At the PBEsol+D3(BJ) level, GeHg2Te4 in I-42m shows a theoretical energy band gap of 0.42 eV. Experiment gives GeHg2Te4 (I-4) a band gap of 0.4 eV (polycrystal, Goldsmid-Sharp estimate from the measured Seebeck maximum).

At the HSE06+D3 level, Br4LiSc in P2/m shows a theoretical energy band gap of 3.67 eV.

According to HSE06, Ge2Sn in P-3m1 (-1% biaxial strain in the (0001) plane) has a theoretical energy band gap of 0.00 eV.

At the HSE06 level, Ba2HfLaO6 in C2/m (remark: doubtful: a missing or small moment may come from starting with too little spin, or none) shows a theoretical energy band gap of 0.00 eV.